Simulation summary

Q: What does PBE+D2 give for Ge4SSe2Te (Cm)?
A: The harmonic mean of the directional hole effective masses is 0.406 m_0.

Q: What does DFT (LDA) give for trigonal WHfS<sub>2</sub>Se<sub>2</sub> (P3m1) (remark: doubtful: it includes the strain energy of another functional's geometry)?
A: The enthalpy of formation is -1.08 eV per atom.

Q: What does Vashishta (force field) give for beta-cristobalite silica (I-42d) (at 7.5 gigapascals)?
A: The volume is 11.7 Å^3/atom.
Measurements on SiO2 (P3221) at ambient pressure find a volume of 12.56 Å³/atom (298 K, diffraction).

Q: What does revPBE+D3(BJ) give for orthorhombic ordered AlP<sub>0.5</sub>As<sub>0.5</sub> (Pmn2<sub>1</sub>)?
A: The harmonic mean of the directional hole effective masses is 0.351 m_0.

Task: estimate the DFT-PBE result for hexagonal LiNi<sub>2</sub>Tl (P6<sub>3</sub>/mmc) (remark: doubtful: it includes the strain energy of another functional's geometry).
Answer: enthalpy of formation 0.15 eV per atom

Q: What does DFT (LDA) give for α-chromium(III) oxide?
A: The unit-cell parameter a is 4.710 Å, the c-axis length is 13.83 Å, the volumetric mass density is 5.697 g/cm³ and the mean distance to the closest neighbouring atom is 1.908 Å.
Measurements on it find a = 4.951, c = 13.566 Å and a density of 5.225 g/cm³ (corundum, 298 K, X-ray density).

Q: What does DFT (LDA) give for cubic ordered Zn<sub>0.5</sub>Cd<sub>0.5</sub>Ga<sub>2</sub>O<sub>4</sub> (F-43m)?
A: The electron band mass is 0.22 m_0.

Task: estimate the DFT (LDA) result for a sheet of InS (-1.5% uniaxial strain in its plane, at right angles to a shortest lattice vector).
Answer: EA 4.74 eV

Q: What does GLLB-SC give for skippenite (Bi<sub>2</sub>Se<sub>2</sub>Te) (R-3m)?
A: The calculated band-gap energy is 1.25 eV.
In experiments on Bi2Se2Te (alloy, R-3m), the band gap is 0.25 eV (ARPES at 10-80 K).

Task: estimate the r2SCAN+rVV10 result for hexagonal PbHgSe<sub>2</sub> (P-6m2) (remark: doubtful).
Answer: c-axis length 17.81 Å

Task: estimate the revPBE result for hexagonal hafnium nitride (P6<sub>3</sub>/mmc).
Answer: density of states within about 0.2 eV of the Fermi energy 0.251 states/eV per atom

Task: estimate the MACE-MPA-0 (machine-learned potential) result for CoNiSnS4 (Cm).
Answer: volume 18.6 Å^3/atom

Q: What does PBE+U give for monoclinic manganese tungstate (P2/c)?
A: The unit-cell parameter a is 4.882 Å, the lattice parameter b is 5.854 Å, the c-axis length is 5.119 Å and the angle between the a and c axes of the conventional cell is 91.60 deg.
In the lab, MnWO4 (P2/c) shows a = 4.83, b = 5.76, c = 4.998 Å (300 K, neutron powder diffraction, on the paper's own axes).

Q: What does DFT-PBE give for wurtzite InAs (P63mc) (+3% biaxial strain in the (0001) plane)?
A: The lowest zone-centre optic mode frequency (negative when imaginary) is 40.22 cm^-1.

Task: estimate the DFT-r2SCAN result for TaMoRu3Co3 intermetallic (#6).
Answer: enthalpy of formation -0.03 eV per atom

Q: What does DFT (LDA) give for orthorhombic CrTiCN (Pmmm) (applied [010]–[001] shear of +4.5%)?
A: The density of states within about 0.4 eV of the Fermi energy is 0.373 states/eV per atom and the maximum spin magnetic moment on a single atom is 1.840 Bohr magnetons.

Q: What does PBE+D3 give for trigonal sulfur (P3<sub>1</sub>21) (remark: without LO-TO splitting)?
A: The top zone-centre optical mode is 462 cm^-1.
Measurements on S (Fddd) find a highest zone-centre phonon of 477 cm⁻¹ (the highest of the modes with A_g symmetry, below 20 K, by vibrational spectroscopy).

Q: What does DFT-r2SCAN give for RuV2WO10 (Pmn21) (+1% biaxial strain in the (001) plane)?
A: The energy difference ΔE with respect to the unstrained lattice is 1.397 meV/atom and the average in-plane normal stress (+ tensile, − compressive) is 1.381 GPa.

Q: What does DFT-PBEsol give for a two-dimensional structure of ordered Mo<sub>0.25</sub>W<sub>0.75</sub>Se<sub>1.5</sub>Te<sub>0.5</sub> (remark: doubtful)?
A: The EA is 3.46 eV.

Task: estimate the CHGNet 0.3.0 (machine-learned potential) result for orthorhombic Ni<sub>2</sub>PdIn<sub>3</sub> (Cmmm) ((001) in-plane biaxial strain of +1%).
Answer: energy difference ΔE with respect to the unstrained lattice 1.642 meV/atom and average in-plane normal stress (+ tensile, − compressive) 1.393 GPa

Q: What does DFT-r2SCAN give for AlB2-type HfB2 (P6/mmm) (-0.8% uniaxial strain along [0001])?
A: The lowest zone-centre optic mode frequency (negative when imaginary) is 453.5 cm^-1.

Task: estimate the PBEsol+D3(BJ) result for hexagonal ordered GaTe<sub>0.5</sub>S<sub>0.5</sub> (P-6m2) ((0001) in-plane biaxial strain of +0.75%).
Answer: calculated band-gap energy 0.00 eV

Q: What does DFT-PBE give for KLaTiBiO6 (F-43m) (remark: doubtful: it includes the strain energy of another functional's geometry)?
A: The enthalpy of formation is -2.07 eV per atom.

Q: What does DFT-PBEsol give for trigonal PbReS<sub>2</sub>Se<sub>2</sub> (P3m1)?
A: The calculated band-gap energy is 0.00 eV.

Task: estimate the DFT-PBEsol result for orthorhombic Ta<sub>2</sub>W (Fmmm).
Answer: volume 16.9 Å^3/atom

Q: What does DFT (LDA) give for tetragonal stannous fluoride (P4<sub>2</sub>/mnm)?
A: The enthalpy of formation is -2.47 eV per atom.
In experiments on SnF2 (C2/c), the formation enthalpy is -648.5 kJ/mol (298.15 K).

Q: What does SevenNet-0 (machine-learned potential) give for cubic iridium monosilicide (Pm-3m)?
A: The volume is 13.4 Å^3/atom.
Experimentally, IrSi (Pnma) has a volume of 13.99 Å³/atom (diffraction).

Task: estimate the DFT-PBEsol result for B20 CoSi (P213) (+0.5% biaxial strain in the (001) plane) (remark: without LO-TO splitting).
Answer: top zone-centre optical mode 438 cm^-1
In the lab, unstrained CoSi (P213) shows a highest zone-centre phonon of 420 cm⁻¹ (single crystal, infrared reflectivity).

Task: estimate the rev-vdW-DF2 result for orthorhombic MgSn<sub>3</sub>O<sub>4</sub> (Amm2).
Answer: harmonic mean of the directional hole effective masses 0.919 m_0

Task: estimate the LAK result for monoclinic ordered PtS<sub>0.5</sub>Se<sub>1.5</sub> (Pm) (Pm ordered phase, 42% dissimilar pairs) (remark: doubtful: it includes the strain energy of another functional's geometry).
Answer: ΔE relative to the P2/m configuration 0.745 meV/atom

Task: estimate the SevenNet-0 (machine-learned potential) result for rhombohedral ordered AlAs<sub>0.5</sub>Sb<sub>0.5</sub> (R3m) (ε_[11-20] = +2%, uniaxial).
Answer: lowest zone-centre optic mode frequency (negative when imaginary) 67.38 cm^-1

Q: What does DFT-PBEsol give for zinc-blende Si<sub>0.5</sub>Ge<sub>0.5</sub> (ε_[111] = -2%, uniaxial) (remark: doubtful: the gap is so narrow that the bands may be inverted)?
A: The harmonic mean of the directional hole effective masses is 0.153 m_0.